Tb2Co2In (Cmmm)
functional: r2SCAN meta-GGA
rigidity modulus: 39 GPa
modulus of elasticity: 100 GPa

ZrSe₃ (zirconium triselenide) (#11)
functional: vdW-DF-cx
average volume per atom: 23.3 Å³/atom
measured: volume 23.89 Å³/atom (diffraction)